Calculated properties

BiCrGeO₅ (P2₁/c, No. 14); r2SCAN+U+rVV10; density 7.38 g/cm³; energy above competing phases 6 meV/atom
ScOsO₄ (P4̄2₁m, No. 113); HSE06; calculated band gap 1.58 eV
MoRh₂Cu (Cmcm, No. 63); r2SCAN; net magnetic moment 0.00 μB per atom
La₃CuO₅ (C2/m, No. 12); r2SCAN; formation energy -3.13 eV per atom
Na₃(ClO₄)(O₂) (P4̄2m, No. 111); r2SCAN; net magnetic moment 0.00 μB per atom
Sn2WO4 (R-3), no spin; r2SCAN+rVV10; density 7.60 g/cm³; cohesive energy 5.40 eV/atom
AgZrO₃ (P2₁, No. 4); r2SCAN; formation energy -2.28 eV per atom
ScSn2Bi3 (P4/nmm); r2SCAN+rVV10; formation energy -0.13 eV per atom
Mn₂MoO₅ (I4₁/amd, No. 141); r2SCAN+U; largest altermagnetic splitting 0.18 eV; mean altermagnetic splitting 0.043 eV; lead of the best altermagnetic order over the best other 2.0 meV per magnetic atom
MgRu (C222₁, No. 20); r2SCAN; density 6.54 g/cm³; energy above competing phases 67 meV/atom; cohesive energy 4.05 eV/atom; states at Fermi level 0.53 per eV per atom
TeO3 (P-1); DD-r2SCANH with spin-orbit coupling; calculated band gap 3.64 eV [experiment: TeO3 (VF3-type rhombohedral (phase I, beta-TeO3), R-3c): band gap = 3.25 eV (powder)]
ScRhCu₂ (P2₁/m, No. 11); r2SCAN; density 8.09 g/cm³; energy above competing phases 54 meV/atom; cohesive energy 4.80 eV/atom; states at Fermi level 0.32 per eV per atom
MnNBr (Pmmn, No. 59); r2SCAN+rVV10 (remark: the magnetic order is undecided); largest atomic moment 2.69 μB; magnetisation 0.70 T; lead of parallel spins over the best other order 1 meV per magnetic atom
NiPd₅P (P4/mmm, No. 123), (100) facet; r2SCAN; surface energy 1.55 J/m²
CaY₂Te₄ (P2/m, No. 10); r2SCAN+rVV10; shear modulus 24 GPa; Young's modulus 60 GPa
CrMn₃Al₂B₄ (Pmm2, No. 25); r2SCAN; largest atomic moment 2.09 μB; magnetisation 0.00 T; size of the spin polarisation at Fermi level 0.00 %; lead of parallel spins over the best other order -58 meV per magnetic atom
CrSn₃P₄ (R3̄m, No. 166); r2SCAN+rVV10 (remark: the magnetic order is undecided); net magnetic moment 0.46 μB per atom
Cu₄VO₄ (P2₁/m, No. 11); r2SCAN+U; largest atomic moment 1.47 μB; magnetisation 0.00 T; lead of parallel spins over the best other order -77 meV per magnetic atom
Ti₄IrN₃ (P6₃/mmc, No. 194); r2SCAN; formation energy -1.62 eV per atom
Mn₃Co₂Ge₅ (P2/m, No. 10); r2SCAN (remark: the magnetic order is undecided); net magnetic moment 0.16 μB per atom
CoAl₂ (Fm3̄m, No. 225); r2SCAN; volume 14.7 Å³ per atom
Ca2CuIn (Cm); r2SCAN; volume 25.9 Å³ per atom
Li₃CaMnN₃ (R3̄, No. 148); r2SCAN; bulk modulus 93 GPa
MnTe (P4/nmm); PBEsol with ACBN0's U's; calculated band gap by ACBN0 2.59 eV [experiment: MnTe (NiAs type, P63/mmc): optical gap = 1.3 eV (approximate value)]